According to rVV10, InGa₃Te₁₀ (space group No. 8) has a computed band gap of 0.60 eV.

According to DFT-HSE06, Ba₂MgSe₂Cl₂ (space group No. 139) (on the lattice of Ba2MgS2Cl2) has a computed band gap of 2.65 eV.

According to DFT-HSE06, Sc₂GaAl₂N₅ (space group No. 166) has a computed band gap of 1.73 eV.

According to B3PW91, In₂Si₂S₃O₃ (space group No. 1) (+2% uniaxial strain along [001]) has a computed band gap of 3.11 eV.

At the DFT-r2SCAN level, MgHgO₂ (space group No. 59) shows a computed band gap of 0.00 eV.

According to HSEsol+SOC, VTa₄ (space group No. 166) has a computed band gap of 0.00 eV.

According to DFT-HSE06, D019 WCo₃ (space group No. 194) (-3% biaxial strain in the (0001) plane) has a computed band gap of 0.00 eV.

According to DFT-PBEsol, FeN₄ (iron tetranitride) (space group No. 2) (-1% biaxial strain in the (001) plane) has a computed band gap of 0.00 eV.

According to DFT-PBEsol, β-tellurium trioxide (+3% uniaxial strain along [0001]) (remark: doubtful: two programs disagree under PBEsol) has a computed band gap of 1.12 eV. Measurements on unstrained TeO3 (VF3-type rhombohedral (phase I, beta-TeO3), R-3c) find a band gap of 3.25 eV (powder).

At the DFT-PBEsol level, LiNbPtZn (space group No. 216) shows a computed band gap of 0.38 eV.

At the r²SCAN+rVV10 level, Au₂HgSiS₃Te (space group No. 8) shows a computed band gap of 0.41 eV.

At the PBEsol+D3(BJ) level, NaSr₂InI₂Br₄ (space group No. 1) (at 0.5 GPa) shows a computed band gap of 3.22 eV.

According to HSE06+D3(BJ), ScSb₃Se₄S₂ (space group No. 6) has a computed band gap of 0.96 eV.

At the HISS level, Y3ScO6 (space group R-3) (+2% uniaxial strain along [11-20], other dimensions held) shows a computed band gap of 6.92 eV.

At the DFT-HSE06 level, MgCd3Hg2Te6 (space group P3m1) (+3.6% uniaxial strain along [1-100], other dimensions held) shows a computed band gap of 0.72 eV.

At the DFT-r2SCAN level, HgZn3S4 (space group Cm) (at 0.5 GPa) shows a computed band gap of 1.64 eV.

At the AK13 level, SrBaMgPAs (space group No. 36) shows a computed band gap of 2.10 eV.

According to DFT-HSE06, KSr₂NSe (space group No. 123) has a computed band gap of 0.00 eV.

According to WC, alpha-PbO2-type magnesium fluoride has a computed band gap of 7.29 eV. Experimentally, MgF2 (P42/mnm) has a band gap of 12.4 eV (reflectance).

According to DFT-r2SCAN, Hf₂LiGa (space group No. 225) has a computed band gap of 0.00 eV.

At the PBEsol+DMFT level, Ni₃Au₃Pd₂ (space group No. 21) shows a computed band gap of 0.00 eV.

At the DFT-HSE06 level, ZrTa₂MoSi₂ (space group No. 8) shows a computed band gap of 0.00 eV.

According to LC-ωPBE, AgGa₂AsSe₂ (space group No. 119) has a computed band gap of 5.48 eV.

At the HISS level, AgCuSn (space group No. 38) shows a computed band gap of 0.00 eV.